According to PBE+D3(BJ), NaRb2SbI6 in P4/mmm, #123 (remark: doubtful: the gap is so narrow that the bands may be crossed or inverted) has a computed VBM–CBM gap of 0.09 eV.
According to PBE+D3, cubic antiperovskite Ca3NAs has a computed minimum vertical band gap of 0.689 eV.
According to PBE, PtCu2NiSi4 in Pm has a D(E) averaged from about 0.2 eV below to about 0.2 eV above E_F of 0.342 states/eV per atom.
At the rev-vdW-DF2 level, ZnHg2CdTe4 in Pmm2, #25 (uniaxial strain ε = -2.4% along [001]) shows an average volume per atom of 34.5 Å3/atom.
According to PBEsol+D3(BJ), ZnHgSe2 in R3m, #160 (remark: without LO-TO splitting) has a maximum zone-center phonon frequency (no LO-TO splitting) of 234 cm-1.
At the PBE level, GaTlCaN2 in Cm, #8 shows an orientationally averaged effective hole mass (harmonic average) of 0.421 mₑ.
According to PBE, AlMo2 in Fm-3m, #225 has a D(E) averaged from about 0.2 eV below to about 0.2 eV above E_F of 1.199 states/eV per atom and an average Fermi velocity of 3.444 10⁵ m/s.
According to MACE-MPA-0 (machine-learned potential), BiAgO2 in C2/c, #15 has a formation energy from the elements of -0.87 eV/atom.
In experiments on unstrained MnNi3 (Pm-3m), the volume is 11.60 Å³/atom (diffraction). At the MEAM (force field) level, MnNi3 in Pm-3m (+1.6% biaxial strain in the (110) plane) shows an average volume per atom of 11.5 Å3/atom.
As measured, LiNbO3 (R3c) has a formation enthalpy of -1338 kJ/mol. According to LDA, lithium niobate in R-3c, #167 (remark: doubtful: it includes the strain energy of another functional's geometry) has a formation energy from the elements of -2.53 eV/atom.
At the LDA level, In3ScO6 in R3, #146 shows a bulk elastic modulus of 185 GPa.
At the PBEsol level, TiVMoN3 in P3m1 (at 4 GPa) shows a volumetric change of -1.159 %.
At the r2SCAN level, L11 PdPt shows a D(E) averaged from about 0.2 eV below to about 0.2 eV above E_F of 1.800 states/eV per atom and an average Fermi velocity of 3.464 10⁵ m/s.
According to PBE+U, NiCu3Mn2O6 in C2/m, #12 has an average volume per atom of 11.6 Å3/atom.
According to AM05, Sc3Ga2AlN6 in Cm has an average electron effective mass of 0.33 mₑ.
At the PET-MAD-S 1.6 (machine-learned potential) level, Cu3Se2 in P-421m, #113 (-1% (001) biaxial strain) shows a total energy per atom referenced to zero strain of 0.898 meV/atom and an average in-plane stress (tensile positive) of -0.829 GPa.